A nanosheet of Ba3SnO4 was studied in GGA-PBE, where its calculated direct gap Eg,dir equals 0.752 eV.

YScF6 (space group #164) was studied in GGA-PBE, where its calculated direct gap Eg,dir equals 5.743 eV.

In the lab, CdF2 (Fm-3m) shows a smallest direct gap of 8.4 eV. CdF2 (space group P42/mnm) was studied in PBE+U, where its calculated direct gap Eg,dir equals 2.906 eV.

Within PBE0, InGaAlN3 (space group #156) is found to have a calculated direct gap Eg,dir of 2.616 eV.

In experiments on ZnO (wurtzite, P63mc) at ambient pressure, the band gap is 3.2 eV. zinc monoxide (at 2 GPa) was studied in HSE06@PBE, where its calculated direct gap Eg,dir equals 2.599 eV.

Within HSE06@PBE, a nanosheet of GeSb2S4 is found to have a calculated direct gap Eg,dir of 0.802 eV.

Within r²SCAN, ScInAlN3 (space group #44) (uniaxial strain ∥ [001]: -1.5%, transverse dimensions constant) is found to have a calculated direct gap Eg,dir of 2.764 eV.

ZrTi3O8 (space group P2) was studied in HSEsol, where its calculated direct gap Eg,dir equals 4.363 eV.

As measured, MgZn3O4 (alloy, P63mc) has a band gap of 3.83 eV (film, optical absorption). MgZn3O4 (space group #156) was studied in GW (G₀W₀@PBE), where its calculated direct gap Eg,dir equals 2.648 eV.

Within GGA-PBE, InGaAlAs3 (space group Imm2) is found to have a calculated direct gap Eg,dir of 0.297 eV.

SnSi4C5 (space group #82) was studied in HSE06@PBE, where its calculated direct gap Eg,dir equals 3.003 eV.

In experiments on Ga3AlN4 (alloy, P63mc), the band gap is 3.95 eV (film, 106 nm, 300 K, spectroscopic ellipsometry). Ga3AlN4 (space group #156) was studied in GGA-PBEsol, where its calculated direct gap Eg,dir equals 2.572 eV.

When unstrained CdTe (sphalerite, F-43m) is measured, the band gap is 1.5 eV (at Γ). cadmium(II) telluride (+2.4% (001) biaxial strain) was studied in B3LYP, where its calculated direct gap Eg,dir equals 1.357 eV.

LaYSc2O6 (space group #123) was studied in HSE, where its calculated direct gap Eg,dir equals 4.036 eV.

HgCd2S2Se (space group Imm2) (on the lattice of HgZn2S2Se) was studied in HSE06@PBE, where its calculated direct gap Eg,dir equals 1.458 eV.

Zr3Si3N8 (space group #146) was studied in HSE06@PBE, where its calculated direct gap Eg,dir equals 3.813 eV.